{"compound": "rock-salt NaCl", "space_group": "Fm-3m", "measured": "a = 5.63 Å (X-ray diffraction)", "method": "r²SCAN", "lattice constant a [Å]": 5.592}
{"compound": "Nd2Ti2O7", "space_group": "P21", "measured": "a = 7.675, b = 5.466, c = 13.005 Å (monoclinic layered perovskite, ceramic, X-ray diffraction, on the paper's own axes)", "method": "PBE+D3", "lattice constant a [Å]": 7.669, "lattice constant b [Å]": 5.488, "lattice constant c [Å]": 13.121, "cell angle β [degrees]": 98.50}
{"compound": "skutterudite rhodium triantimonide", "measured": "a = 9.23 Å (CoAs3 type)", "method": "PBEsol", "lattice constant a [Å]": 9.247}
{"compound": "CsCl-type TmCd", "measured": "a = 3.645 Å (diffraction)", "method": "RPBE", "lattice constant a [Å]": 3.744}
{"compound": "α-hexaboron monoxide", "measured": "a = 5.374, c = 12.331 Å (diffraction)", "method": "revPBE", "lattice constant a [Å]": 5.416, "lattice constant c [Å]": 12.387}
{"compound": "luberoite (Pt₅Se₄)", "measured": "a = 6.577, b = 4.61, c = 11.122 Å (X-ray diffraction, on the paper's own axes)", "method": "r2SCAN0", "lattice constant a [Å]": 6.578, "lattice constant b [Å]": 4.601, "lattice constant c [Å]": 11.131, "cell angle β [degrees]": 101.89}
{"compound": "tetragonal bismuthyl iodide", "space_group": "P4/nmm", "measured": "a = 3.985, c = 9.129 Å (PbFCl type)", "method": "r2SCAN0", "lattice constant a [Å]": 3.976, "lattice constant c [Å]": 9.589}
{"compound": "Ba3Dy2P4S16", "space_group": "Pbcn", "measured": "a = 19.112, b = 10.265, c = 12.602 Å (293 K, diffraction, on the paper's own axes)", "method": "revPBE+D3", "lattice constant a [Å]": 18.840, "lattice constant b [Å]": 10.131, "lattice constant c [Å]": 12.461}
{"compound": "zinc-blende cadmium(II) telluride", "space_group": "F4̄3m", "measured": "a = 6.48 Å (zincblende, 300 K)", "method": "r²SCAN", "lattice constant a [Å]": 6.561}
{"compound": "trigonal trimagnesium dibismuthide", "measured": "a = 4.67, c = 7.4 Å (anti-La2O3 type (D5_2))", "method": "AM05", "lattice constant a [Å]": 4.666, "lattice constant c [Å]": 7.351}
{"compound": "cubic silicon hexaboride", "measured": "a = 4.13 Å (diffraction)", "method": "optB88-vdW", "lattice constant a [Å]": 4.139}
{"compound": "PbCl2-type ThS2", "space_group": "Pnma", "measured": "a = 7.263, b = 4.267, c = 8.617 Å (diffraction, on the paper's own axes)", "method": "vdW-DF-cx", "lattice constant a [Å]": 7.217, "lattice constant b [Å]": 4.234, "lattice constant c [Å]": 8.596}
{"compound": "Pb3Bi(PO4)3", "space_group": "Cc", "method": "MS2", "lattice constant a [Å]": 10.395, "lattice constant b [Å]": 14.675, "lattice constant c [Å]": 8.991, "cell angle β [degrees]": 125.25}
{"compound": "wurtzite zinc monoxide", "measured": "a = 3.249, c = 5.207 Å (wurtzite, 300 K)", "method": "vdW-DF-cx", "lattice constant a [Å]": 3.238, "lattice constant c [Å]": 5.233}
{"compound": "Bi₂Ge₃O₉", "space_group": "P6₃/m", "measured": "a = 7.006, c = 9.786 Å (diffraction)", "method": "vdW-DF-cx", "lattice constant a [Å]": 6.958, "lattice constant c [Å]": 9.922}
{"compound": "CrOCl", "space_group": "Pmmn", "measured": "a = 3.179 Å (on the paper's own axes)", "method": "SCAN", "lattice constant a [Å]": 3.184, "lattice constant b [Å]": 3.860, "lattice constant c [Å]": 7.927}
{"compound": "WTe2", "space_group": "Pmn21", "measured": "a = 3.477, b = 6.249, c = 14.018 Å (single crystal, 113 K, single-crystal X-ray diffraction, on the paper's own axes)", "method": "vdW-DF-cx", "lattice constant a [Å]": 3.477, "lattice constant b [Å]": 6.259, "lattice constant c [Å]": 13.997}
{"compound": "cerous oxide (Ce₂O₃)", "space_group": "P3̄m1", "measured": "a = 3.89, c = 6.059 Å (hexagonal A-type)", "method": "HSE06+D3", "lattice constant a [Å]": 3.839, "lattice constant c [Å]": 5.976}
{"compound": "Ca4LaO(BO3)3", "space_group": "Cm", "measured": "a = 8.168, b = 16.081, c = 3.63 Å (X-ray diffraction, on the paper's own axes)", "method": "r²SCAN", "lattice constant a [Å]": 8.144, "lattice constant b [Å]": 16.036, "lattice constant c [Å]": 3.626, "cell angle β [degrees]": 101.45}
{"compound": "rutile-type ruthenium oxide", "measured": "a = 4.497, c = 3.105 Å (diffraction)", "method": "optB88-vdW", "lattice constant a [Å]": 4.511, "lattice constant c [Å]": 3.129}
{"compound": "α-beryllium dichloride", "space_group": "Ibam", "measured": "a = 5.285, b = 9.807, c = 5.227 Å (diffraction, on the paper's own axes)", "method": "BEEF-vdW", "lattice constant a [Å]": 5.467, "lattice constant b [Å]": 10.208, "lattice constant c [Å]": 5.275}
{"compound": "wurtzite zinc(II) sulfide", "measured": "a = 3.814, c = 6.257 Å (wurtzite)", "method": "RPBE", "lattice constant a [Å]": 3.895, "lattice constant c [Å]": 6.379}
{"compound": "Pb₂VO₂(SeO₃)₂Cl", "space_group": "P2₁", "measured": "a = 8.333, b = 5.317, c = 10.71 Å (single crystal, 293 K, single-crystal X-ray diffraction, on the paper's own axes)", "method": "rev-vdW-DF2", "lattice constant a [Å]": 8.354, "lattice constant b [Å]": 5.320, "lattice constant c [Å]": 10.687, "cell angle β [degrees]": 111.49}
{"compound": "cubic barium titanium oxide", "space_group": "Pm3̄m", "measured": "a = 3.98 Å (E2_1 (perovskite type))", "method": "PBEsol", "lattice constant a [Å]": 3.971}